DFT results

| Compound | Symmetry | Theory | Result | experimental value |
|---|---|---|---|---|
| H3 Ni4 Rh5 | Immm | r2SCAN | highest magnetic moment on any atom 0.89 μ_B; magnetization 0.73 T; abs((N_↑ − N_↓)/(N_↑ + N_↓)) at EF 50 %; energy gain of the FM state over the most stable alternative spin configuration 47 meV per magnetic atom | - |
| Cr1 O6 Rh1 Sb1 | P4₂nm | r²SCAN+U | highest magnetic moment on any atom 2.30 μ_B; magnetization 0.24 T; energy gain of the FM state over the most stable alternative spin configuration 39 meV per magnetic atom | - |
| Mn1 Sb1 Zr1 | F4̄3m | r2SCAN | highest magnetic moment on any atom 2.81 μ_B; magnetization 0.37 T; abs((N_↑ − N_↓)/(N_↑ + N_↓)) at EF 96 %; energy gain of the FM state over the most stable alternative spin configuration 46 meV per magnetic atom | - |
| As1 Eu1 Ni1 | P6₃/mmc | r2SCAN | highest magnetic moment on any atom 6.70 μ_B; magnetization 1.28 T; abs((N_↑ − N_↓)/(N_↑ + N_↓)) at EF 79 %; energy gain of the FM state over the most stable alternative spin configuration 6 meV per magnetic atom | - |
| Co5 Ga4 In1 | P4/mmm | r2SCAN | highest magnetic moment on any atom 1.30 μ_B; magnetization 0.00 T; abs((N_↑ − N_↓)/(N_↑ + N_↓)) at EF 4 % | - |
| silver iron sulfide | I4̄2d | r2SCAN | highest magnetic moment on any atom 3.39 μ_B; magnetization 0.00 T; energy gain of the FM state over the most stable alternative spin configuration -484 meV per magnetic atom | - |
| Fe5 La1 O12 | P3̄1m | r2SCAN | highest magnetic moment on any atom 3.73 μ_B; energy gain of the FM state over the most stable alternative spin configuration -64 meV per magnetic atom | - |
| Eu1 Mg2 Sb2 | P3̄m1 | r2SCAN | highest magnetic moment on any atom 6.93 μ_B; magnetization 0.00 T; energy gain of the FM state over the most stable alternative spin configuration -1 meV per magnetic atom | saturation moment per atom = 1.4 μB (trigonal CaAl2Si2-type, single crystal, in a saturating field, 1.8 K, isothermal magnetization up to 5.5 T) |
| Nb1 O5 V4 | I4/m | r²SCAN+U | highest magnetic moment on any atom 2.31 μ_B; magnetization 1.57 T | - |
| Bi2 Br13 Mn2 Tl3 | P1 | r2SCAN | highest magnetic moment on any atom 4.47 μ_B; magnetization 0.00 T; energy gain of the FM state over the most stable alternative spin configuration -1 meV per magnetic atom | - |
| MnWO4 | P2/c | r2SCAN | highest magnetic moment on any atom 4.09 μ_B; magnetization 0.00 T | ordered moment = 4.5 μB (wolframite, monoclinic P2/c, for Mn, 9 K, neutron diffraction) |
| Cl5 Fe1 Rb3 | Cmcm | r²SCAN+U+rVV10 | highest magnetic moment on any atom 3.54 μ_B; magnetization 0.00 T; energy gain of the FM state over the most stable alternative spin configuration -4 meV per magnetic atom | - |
| Lu1 Ni2 Sb2 V1 | I4̄2d | r2SCAN | highest magnetic moment on any atom 2.02 μ_B; magnetization 0.21 T; abs((N_↑ − N_↓)/(N_↑ + N_↓)) at EF 98 %; energy gain of the FM state over the most stable alternative spin configuration 30 meV per magnetic atom | - |
| Fe1 Mn1 N3 Si1 | Cc | r2SCAN | highest magnetic moment on any atom 3.45 μ_B; magnetization 0.00 T; energy gain of the FM state over the most stable alternative spin configuration -541.5 meV per magnetic atom | - |
| Al1 Cu3 Li2 O6 | C2/m | r2SCAN | highest magnetic moment on any atom 0.64 μ_B; magnetization 0.00 T; energy gain of the FM state over the most stable alternative spin configuration -11.3 meV per magnetic atom | - |
| F6 Mn1 Sn1 | R3̄ | PBE | highest magnetic moment on any atom 4.15 μ_B; magnetization 0.00 T; energy gain of the FM state over the most stable alternative spin configuration -19 meV per magnetic atom | - |